Simulation summary

Task: estimate the HSE result for Zn on the Hg site in Ag2HgSiS4 (space group Pmn21) (1 in 4).
Answer: computed largest energy gap near the Fermi level 1.863 eV and computed energy of the lowest unoccupied state relative to the highest occupied state 1.863 eV

Task: estimate the HSE result for a neutral Br vacancy in Cs2NaAsBr6 (space group Fm-3m) (30-atom cell) (remark: doubtful).
Answer: computed largest energy gap near the Fermi level 1.718 eV

Task: estimate the HSE result for P substituting for S (site 3 of 4) in Cd6ZnS4Se3 (space group R3m) (1 in 12).
Answer: computed largest energy gap near the Fermi level 1.476 eV and computed energy of the lowest unoccupied state relative to the highest occupied state 0.000 eV

Task: estimate the PBE0 result for Cs2Pb2STe2 (space group C2/m).
Answer: computed largest energy gap near the Fermi level 1.948 eV and computed energy of the lowest unoccupied state relative to the highest occupied state 1.948 eV

Task: estimate the HSE result for Co on the Ge site in orthorhombic MgGeN2 (space group Pna21) (25% Co).
Answer: computed largest energy gap near the Fermi level 2.132 eV, computed energy of the lowest unoccupied state relative to the highest occupied state 2.132 eV, total spin magnetic moment of the cell 5 Bohr magnetons and largest single-site spin moment (m_max) 3.071 Bohr magnetons
In experiments on MgGeN2 (Pna21), the band gap is 4.28 eV (film, optical transmittance).

Q: What does B1WC give for macedonite (PbTiO3) (remark: doubtful: it relaxed to a cell whose proportions differ from the given one's by over 8%)?
A: The computed largest energy gap near the Fermi level is 2.985 eV and the computed energy of the lowest unoccupied state relative to the highest occupied state is 2.985 eV.

Task: estimate the MN12-SX result for CsK2Cu3Sb2 (space group R-3m).
Answer: computed largest energy gap near the Fermi level 1.560 eV and computed energy of the lowest unoccupied state relative to the highest occupied state 1.560 eV

Task: estimate the HSE result for Ge on the Si site in Zn2SiO4-V (space group Imma) (1 in 4).
Answer: computed largest energy gap near the Fermi level 3.808 eV and computed energy of the lowest unoccupied state relative to the highest occupied state 3.808 eV
When undoped Zn2SiO4 (willemite, R-3) is measured, the band gap is 5.4 eV.

Task: estimate the AM05 result for Au on the Ge site in tetragonal GeO2 (1 in 8) (remark: doubtful).
Answer: computed largest energy gap near the Fermi level 0.486 eV
Experimentally, undoped GeO2 (rutile, P42/mnm) has a band gap of 4.68 eV.

Task: estimate the r²SCAN result for W on the Mo site in TiVMo2O10 (space group P4) (1 in 4).
Answer: computed largest energy gap near the Fermi level 1.280 eV and computed energy of the lowest unoccupied state relative to the highest occupied state 1.005 eV

Q: What does DFT-LDA give for Sn on the Te site in Ga2Se2Te (space group I41md) (1 in 8) (remark: doubtful)?
A: The computed largest energy gap near the Fermi level is 0.701 eV.

Task: estimate the optPBE-vdW result for Nb substituting for Hf in HfZr2S6 (space group R-3) (1 in 4).
Answer: computed largest energy gap near the Fermi level 0.685 eV and computed energy of the lowest unoccupied state relative to the highest occupied state 0.000 eV